Simulation summary

compound	space group	system	method	result	measured
Pd-Au-Ag compound PdAuAg₂	Pmm2	ε_biax = -3% in the (001) plane	EAM (force field)	atomic volume 15.9 Å³ per atom	-
Ti	Fm-3m	-	DFT (PBEsol)	B0 114 GPa	Ti (hcp, P63/mmc): bulk modulus = 107 GPa (polycrystal)
ordered Ta₀.₅Nb₀.₅N	P321	uniaxial strain ε = -0.75% along [11̄00]	DFT (PBE)	D(E) averaged from about 0.4 eV below to about 0.4 eV above EF 0.116 states/eV per atom	-
A15 Zr₃Au	Pm3̄n	ε_biax = +1% in the (110) plane	EAM (force field)	total energy per atom referenced to zero strain 1.038 meV per atom; mean biaxial stress (tension positive) 0.708 GPa	-
TaNb₂N₃ (tantalum niobium nitride)	P3̄m1	-	DFT (PBEsol)	atomic volume 10.5 Å³ per atom	-
zinc-blende Si₀.₅Ge₀.₅	-	-	r2SCAN meta-GGA	lattice parameter along the a axis 5.544 Å; theoretical density 3.925 g/cm³; ⟨dNN⟩ 2.401 Å	-
Pd3Sn	Pmmn	+1.6% biaxial strain in the (100) plane	DFT (PBEsol)	atomic volume 15.9 Å³ per atom	unstrained Pd3Sn (Pm-3m): volume = 15.61 Å³/atom (diffraction)
B2 rubidium iodide	-	with the lattice vectors of KI	GW (G0W0@PBE)	calculated min. direct gap 5.732 eV	unstrained RbI (rocksalt, Fm-3m): band gap = 6.1 eV